Simulation summary

With PBE0, we obtain for Zn₄Te₃Se [#215] a calculated smallest direct gap of 2.717 eV.

Calculations on Mg₂C [#225] (-2.4% uniaxial deformation along [001]) with DFT-LDA yield a calculated smallest direct gap of 1.886 eV.

With GGA-PBE, we obtain for LiAgNi₂O₄ [#10] a lattice constant a of 5.250 Å, a lattice constant b of 2.936 Å, a lattice constant c of 5.353 Å, a density of 6.157 g/cm³, a mean distance to the nearest neighbour of 2.010 Å and a β of the conventional cell of 104.5 °.

Calculations on Sn₂Ge₂SSe₃ [#6] (+1.5% (001) biaxial strain) with r²SCAN+rVV10 yield a volume of 25 Å³ per atom.

Calculations on In4AsP3 [P-43m] with RPBE yield a bulk modulus of 53 GPa.

With GGA-PBEsol, we obtain for In₂GaSb₃ [#44] (+3.6% uniaxial deformation along [100]) a uniaxial stress, positive in tension of 1.987 GPa.

Calculations on In2GaAlSe6 [Cm] with MACE-MPA-0 (machine-learned potential) yield a volume of 25 Å³ per atom.

Calculations on Hf₃ZrO₈ [#115] with GGA-PBE yield a volume of 11 Å³ per atom.

With GGA-PBE, we obtain for Pb₂ZrTiO₆ [#107] (+1.5% uniaxial deformation along [001]) a lattice constant a of 5.682 Å, a lattice constant c of 8.790 Å, a density of 7.601 g/cm³, a mean distance to the nearest neighbour of 2.048 Å, a shortest distance from Ti to its first shell of neighbours of 1.795 Å and a longest distance from Ti to its first shell of neighbours of 1.990 Å.

Calculations on CoCO₃ [#167] with MACE-MPA-0 (machine-learned potential) yield a volume of 10 Å³ per atom. When CoCO3 (R-3c) is measured, the volume is 9.37 Å³/atom (diffraction).

Calculations on Mg₆ZnS₇ [#166] (+2% uniaxial deformation along [0001]) with GGA-PBEsol yield a mean transverse strain of -0.427 %.

With DFT-LDA, we obtain for SnPbSe₂ [#123] a formation energy of -0.4 eV per atom.

Calculations on B₂NSb [#187] with rev-vdW-DF2 yield a density of 4.245 g/cm³, a mean distance to the nearest neighbour of 1.941 Å, a lattice constant a of 3.361 Å, a lattice constant c of 6.293 Å and a mean distance from the Sb site to its 3 nearest neighbours of 1.941 Å.

Calculations on Zn₆S₃SeTe₂ [#156] with DFT-LDA (remark: doubtful: it includes the strain energy of another functional's geometry) yield a formation energy of -0.7 eV per atom.

With CHGNet 0.3.0 (machine-learned potential), we obtain for WCu5 [P6322] (+1.8% shear strain between [1-100] and [11-20]) an energy relative to the unstrained cell of 0.249 meV/atom and a shear stress of 0.360 GPa.

Calculations on Sr2VAs2O9 [Cc] with PBE+U yield a net magnetic moment of 0.1 μB per atom.

Calculations on Hf₂Zr₂CN₃ [#160] (+2% uniaxial deformation along [0001]) with GGA-PBEsol yield a lattice constant a of 3.203 Å, a lattice constant c of 32.21 Å, a density of 10.33 g/cm³, a mean distance to the nearest neighbour of 2.263 Å, a shortest distance from Hf to its first shell of neighbours of 2.234 Å and a longest distance from Hf to its first shell of neighbours of 2.318 Å.

Calculations on Cd₆S₂Se₃Te [#156] with r²SCAN yield a density of 5.317 g/cm³, a mean distance to the nearest neighbour of 2.619 Å, a lattice constant a of 4.330 Å, a lattice constant c of 21.22 Å and a mean distance from the Cd site to its 4 nearest neighbours of 2.655 Å.

Calculations on Ru₃RhAl₄ [#229] with PET-OMat-S (machine-learned potential) yield a lowest optical phonon at the zone centre (negative if imaginary) of 107.4 cm⁻¹.

Calculations on a 2D sheet of HfTe₂ with GGA-PBE yield a lattice constant a of 3.970 Å, a mean distance to the nearest neighbour of 2.897 Å and a height between the outermost atoms of 3.544 Å.

Calculations on MoSSe [#186] (+2.4% (0001) biaxial strain) with rev-vdW-DF2 yield a lowest optical phonon at the zone centre (negative if imaginary) of 27.17 cm⁻¹.

With SevenNet-l3i5 (machine-learned potential), we obtain for Cu3Au-type Pt₃In (-0.8% (111) biaxial strain) an energy relative to the unstrained cell of 1.773 meV/atom and a mean in-plane stress, positive in tension of -2.183 GPa.

With PBEsol+D3(BJ), we obtain for cinnabar-type HgO (+1.5% (0001) biaxial strain) a calculated smallest direct gap of 1.347 eV.

With r²SCAN, we obtain for cubic Sr₂MgWO₆ (+1.2% (001) biaxial strain) a volume of 13 Å³ per atom.